When orthorhombic MgGeP₂ (magnesium germanium diphosphide) (Fdd2) is calculated with HSE06, the volume is 22 Å3/atom.
We ran GGA-PBEsol on Rb2MgHF3 (Immm) and found that its volume is 16 Å3/atom.
When tetragonal ordered Mg₀.₇₅Zn₀.₂₅Se (I-42m) is calculated with PET-OMat-S (machine-learned potential), the volume is 26 Å3/atom.
When monoclinic BaCa₄Te₂Se₃ (Cm) is calculated with PET-OMAD-S (machine-learned potential), the volume is 30 Å3/atom.
When Cd3Zn2Se2Te3 (Imm2) is calculated with HSE06, the volume is 30 Å3/atom.
When monoclinic CsNaCdO₂ (C2/c) is calculated with r²SCAN, the volume is 19 Å3/atom.
When PdCu3Ag5 (Imm2) is calculated with r²SCAN, the volume is 15 Å3/atom.
We ran r²SCAN on monoclinic Cd₂ZnHg₅S₂Te₆ (Cm) and found that its volume is 32 Å3/atom.
We ran SCAN+rVV10 on orthorhombic PbCd₃SSe₃ (Pmm2) and found that its volume is 30 Å3/atom.
When triclinic Hf₄Zr₃ScAl₁₂ (P1) is calculated with r²SCAN, the volume is 18 Å3/atom.
When La3Si2C2 (I4/mmm) is calculated with vdW-DF3-opt1, the volume is 21 Å3/atom.
When tetragonal Ni₂Cu₂Al₃ (I4mm) is calculated with r²SCAN, the volume is 12 Å3/atom.
When orthorhombic Zn₂AlNO₂ (Cmc2₁) is calculated with GGA-PBEsol, the volume is 11 Å3/atom.
When Sc2Mn3Zn2Cd2 (Fmm2) is calculated with r2SCAN+rVV10, the volume is 15 Å3/atom.
We ran HSE06 on Na2Li2V4SeS7 (Cm) and found that its volume is 15 Å3/atom.
We ran r²SCAN on orthorhombic ordered In₀.₂Ga₀.₈Sb (Imm2) and found that its volume is 30 Å3/atom.
We ran GGA-PBEsol on Ta3N5 (Cmcm) and found that its volume is 13 Å3/atom. Experimentally, it has a volume of 12.82 Å³/atom (diffraction).
When orthorhombic ZrTa₂MoSi₂ (Fmm2) is calculated with PET-OMAD-S (machine-learned potential), the volume is 16 Å3/atom.
When cubic Ti₄CuTe₈ (F-43m) is calculated with r²SCAN, the volume is 27 Å3/atom.
When Hg2SeS (Cm) is calculated with SOGGA, the volume is 27 Å3/atom.
We ran MACE-MPA-0 (machine-learned potential) on Sr5CaHfO8 (Immm) and found that its volume is 17 Å3/atom.
When orthorhombic Ni₃Sn (Pmmn) is calculated with r²SCAN, the volume is 13 Å3/atom. As measured, Ni3Sn (Fm-3m) has a volume of 13.37 Å³/atom (diffraction).
We ran GGA-PBEsol on Cu2In2SeS3 (C2) and found that its volume is 22 Å3/atom.
When monoclinic AgAuInAlTe₄ (C2) is calculated with LC-ωPBE, the volume is 31 Å3/atom.
We ran r²SCAN on HfNb2Sb (Cmcm) and found that its volume is 20 Å3/atom.
We ran GGA-PBEsol on monoclinic Mg₈Pt₂Ni (C2/m) and found that its volume is 18 Å3/atom.
When hexagonal Hf₄GeC₂Bi (P-6m2) is calculated with r²SCAN, the volume is 17 Å3/atom.
When orthorhombic CsYTe₂ (Cmcm) is calculated with r²SCAN, the volume is 40 Å3/atom.
We ran GGA-PBEsol on Ta2W9Mo (P-3m1) and found that its volume is 16 Å3/atom.
When Ti4Pd3Pt (Fmm2) is calculated with r²SCAN, the volume is 15 Å3/atom.
When orthorhombic Mn₄BrClI₁₀ (Imm2) is calculated with r2SCAN+rVV10, the volume is 33 Å3/atom.
When ZrNi3Zn2 (P-3m1) is calculated with r2SCAN+rVV10, the volume is 13 Å3/atom.